formula & symmetry & system & observed & theory & remark & atomic volume [Å³/atom] \\
\hline
Ba-Ir-Rh compound BaIrRh & #74 & - & - & MACE-MPA-0 (machine-learned potential) & - & 20.8 \\
YCo$_3$B$_2$ (yttrium cobalt boride) & #191 & pressurized to 5 GPa & YCo3B2 (P6/mmm) at ambient pressure: volume = 11.18 Å³/atom (diffraction) & PET-OMat-S (machine-learned potential) & - & 10.6 \\
MgHgTe$_2$ (magnesium mercury telluride) & #122 & - & - & r²SCAN-L & - & 34.7 \\
CuSbS$_4$ & #15 & - & - & r²SCAN+D3(BJ) & - & 25.2 \\
TiPd2 & I4/mmm & - & - & EAM (force field) & doubtful: it relaxed to a cell whose proportions differ from the given one's by over 8% & 16.3 \\
NiGe (nickel germanide) & #129 & -1.5% (110) biaxial strain & unstrained NiGe (Pnma): volume = 13.40 Å³/atom (diffraction) & rVV10 & - & 13.5 \\
Cs$_2$NaLuI$_6$ (cesium sodium lutetium iodide) & #225 & - & - & PET-MAD-S 1.6+D3(BJ) (machine-learned potential) & - & 43.3 \\
LaCu$_2$SnGe (lanthanum copper tin germanide) & #107 & - & - & PET-OMat-S (machine-learned potential) & - & 20.1 \\
GaAl2Sb3 & Pmn21 & - & - & DFT (r2SCAN) & - & 29.3 \\
Mg-Ni-Al compound MgNi$_2$Al & #123 & +0.75% [110] uniaxial strain & - & DFT (LDA) & - & 12.3 \\
BaZnO2 & P3121 & - & volume = 17.00 Å³/atom (diffraction) & HISS & - & 16.6 \\
ZnSe (zinc selenide) & #36 & - & ZnSe (F-43m): volume = 22.76 Å³/atom (diffraction) & PET-OMat-S+D3(BJ) (machine-learned potential) & - & 22.7 \\
CdMgSi$_2$As$_4$ & #82 & - & - & BLYP & - & 25.6 \\
Ge2SnTe4 & C2/m & - & - & DFT-PBEsol & - & 29.0 \\
LiZn$_2$ScSe$_4$ (lithium zinc scandium selenide) & #121 & - & - & hybrid DFT (HSE06) & - & 24.6 \\
CdZnSn$_2$Sb$_4$ (cadmium zinc tin antimonide) & #82 & pressurized to 4.5 GPa & - & PET-OMat-S (machine-learned potential) & - & 31.4 \\
BeHg$_2$Te$_3$ (beryllium mercury telluride) & #36 & - & - & DFT (r2SCAN) & - & 30.4 \\
inverse perovskite SnCa$_3$O & - & -3% [111] uniaxial strain & unstrained SnCa3O (Pm-3m): volume = 22.59 Å³/atom (diffraction) & r²SCAN+SOC & - & 22.1 \\
CaCuGe (calcium copper germanide) & #129 & - & CaCuGe (Pna21): volume = 19.46 Å³/atom (diffraction) & DFT (r2SCAN) & - & 19.9 \\
C$_2$N$_2$ & #61 & pressurized to 3 GPa & - & r²SCAN+D3(BJ) & - & 13.2 \\
In$_5$P$_4$Sb & #119 & -1% (001) biaxial strain & - & DFT-PBEsol & - & 26.8 \\
WGe5C6 & C222 & - & - & AM05 & - & 12.5 \\
Sr$_2$PdPtGe$_6$ (strontium palladium platinum germanide) & #38 & - & - & SevenNet-l3i5 (machine-learned potential) & - & 21.3 \\
GaAl$_3$N$_4$ (gallium aluminum nitride) & #156 & -0.75% [0001] uniaxial strain & - & CHGNet 0.3.0 (machine-learned potential) & - & 10.8 \\